- Mg5PbSSe5 (space group R3, no. 146): DFT-PBEsol atomic volume 27.0 Å3/atom
- HfGeO4 (hafnium germanate) (space group Cmmm, no. 65): rev-vdW-DF2 atomic volume 11.2 Å3/atom [measured: HfGeO4 (I41/a): volume = 10.34 Å³/atom (diffraction)]
- Pb6S2SeTe3 (space group C2/m, no. 12): DFT-r2SCAN atomic volume 31.0 Å3/atom
- AgCu3Zn4 (space group P4/mmm, no. 123), -0.75% axial strain in the [001] direction: DFT (LDA) atomic volume 12.5 Å3/atom
- YCu4Al2 (space group I4/mmm, no. 139), -2.4% equibiaxial strain in (001): DFT-r2SCAN atomic volume 14.2 Å3/atom
- Hf2ZrPd4Ge2Si2 (space group Immm, no. 71): DFT-PBEsol atomic volume 16.1 Å3/atom
- V6SnPb (space group Pm-3, no. 200): DFT-r2SCAN atomic volume 15.3 Å3/atom
- MoAl2 (space group P6422): DFT-HSE06 atomic volume 15.1 Å3/atom
- PuSb (plutonium antimonide) (space group Fm-3m, no. 225): TM atomic volume 29.2 Å3/atom [measured: volume = 30.15 Å³/atom (diffraction)]
- Zn5SeTe4 (space group Cm, no. 8): DFT-r2SCAN atomic volume 27.3 Å3/atom
- BaHOBr (space group P6_3mc, no. 186): optB88-vdW atomic volume 23.6 Å3/atom
- Ti3Ru (space group Fm-3m, no. 225), at a pressure of 2.5 GPa: DFT-r2SCAN atomic volume 15.5 Å3/atom
- La2ZrSn2 (space group Immm, no. 71): DFT-HSE06 atomic volume 30.4 Å3/atom
- Hf3Zr2TiPd6 (space group Cmm2): PET-MAD-S 1.6 (machine-learned potential) atomic volume 18.1 Å3/atom
- B2 NiHf (space group Pm-3m, no. 221): DFT-r2SCAN atomic volume 15.8 Å3/atom
- La2Sb (space group I4/mmm, no. 139): PET-OMat-S (machine-learned potential) atomic volume 32.9 Å3/atom [measured: volume = 32.32 Å³/atom (diffraction)]
- Al2Ti2O7 (space group C2/c), +2.25% uniaxial strain along [001]: DFT-r2SCAN atomic volume 12.2 Å3/atom
- IrPb (space group Cmcm): DFT-PBEsol atomic volume 20.7 Å3/atom [measured: IrPb (P63/mmc): volume = 19.21 Å³/atom (diffraction)]
- Sc2Y2GaN5 (space group R-3m, no. 166): AM05 atomic volume 12.0 Å3/atom
- MnPt3 (space group P4/mmm, no. 123): DFT-r2SCAN atomic volume 15.0 Å3/atom [measured: MnPt3 (Pm-3m): volume = 14.83 Å³/atom (diffraction)]
- Al3NbW2Ag2 (space group Pmm2, no. 25), at a pressure of 3 GPa: r²SCAN+D3(BJ) atomic volume 15.6 Å3/atom
- C6H12N2O4 (space group P-1): r²SCAN+D3(BJ) atomic volume 7.9 Å3/atom [measured: volume = 8.17 Å³/atom (120 K, diffraction)]
- Zr5Ti3Co2Ag6 (space group I4mm, no. 107): DFT-r2SCAN (remark: doubtful) atomic volume 18.0 Å3/atom
- Pt8Sn (space group I4/mmm, no. 139), -1.6% equibiaxial strain in (110): DFT-r2SCAN atomic volume 15.6 Å3/atom